GFN1-xTB (tight binding) gives HfSi₅C₄Ge₂ (space group Pmm2) a volume of 15.1 Å³/atom. PET-MAD-S 1.6 (machine-learned potential) predicts that TlGaAs₂ (space group P4/mmm) has a volume of 23.2 Å³/atom. r²SCAN predicts that orthorhombic tridymite (SiO₂) (space group C222₁) (+2% (001) biaxial strain) has a volume of 15.5 Å³/atom. When unstrained SiO2 (C2221) is measured, the volume is 15.08 Å³/atom (diffraction). GGA-PBEsol gives TiSi₃O₈ (space group P3m1) a volume of 18.7 Å³/atom. GGA-PBEsol gives tetragonal WSi2 (space group I4/mmm) (+1% biaxial strain in the (001) plane) a volume of 13.6 Å³/atom. Measurements on unstrained WSi2 (I4/mmm) find a volume of 13.48 Å³/atom (diffraction). GGA-PBE predicts that Au₃In₂Sn₃ (space group Pm) (-2.4% (010) biaxial strain) has a volume of 24.8 Å³/atom. r²SCAN predicts that GeZrO₄ (space group Cmmm) has a volume of 11.1 Å³/atom. Experimentally, GeZrO4 (I41/a) has a volume of 10.41 Å³/atom (diffraction). PET-MAD-S 1.6 (machine-learned potential) gives B3SbAs2 (space group Imm2) a volume of 15.1 Å³/atom.